Crystal, Space group, System, Theory, Remark, Highest-frequency Γ mode without LO–TO splitting [cm^-1], lab value
tetragonal Y-Pt-Cu compound YPt2Cu, #139, -, BEEF-vdW, without LO-TO splitting, 189, -
HfRuRhGa, F-43m, +3% biaxial strain in the (001) plane, DFT (PBEsol), without LO-TO splitting, 218, -
rhombohedral barium lanthanum niobium oxide Ba2LaNbO6, #148, using the Ba2LaBiO6 cell parameters, r2SCAN meta-GGA, without LO-TO splitting, 722, -
rhombohedral strontium ruthenium lead oxide SrRuPb2O6, #148, -, r2SCAN meta-GGA, without LO-TO splitting, 672, -
rhombohedral cadmium mercury zinc sulfide CdHg2ZnS4, #160, -, PET-OMat-S (machine-learned potential), without LO-TO splitting, 301, -
rhombohedral Al4PAs3, #160, -, PET-OMAD-S (machine-learned potential), without LO-TO splitting, 430, -
tetragonal LaYO2Te, #107, -, PET-OMat-S (machine-learned potential), without LO-TO splitting, 449, -
hexagonal yttrium zinc phosphide YZn3P3, #194, -, DFT (PBEsol), without LO-TO splitting, 360, -
tetragonal platinum rhodium boride PtRhB2, #119, under 4.5 GPa, DFT (PBEsol), without LO-TO splitting, 835, -
cubic zirconium cobalt boride ZrCo3B, #221, -, HSE06 hybrid DFT, without LO-TO splitting, 673, -
scheelite-type ScVO4, -, "biaxial ε∥ = +1.5%, (001) plane", DFT (PBEsol), without LO-TO splitting, 808, "unstrained ScVO4 (I41/a): highest zone-centre phonon = 826.1 cm⁻¹ (powder, Raman)"
orthorhombic CBrN, #59, under 4 GPa, r2SCAN+D3(BJ), without LO-TO splitting, 2257, "CBrN (Pmmn) at ambient pressure: highest zone-centre phonon = 2190 cm⁻¹ (polycrystal, 78 K, Raman)"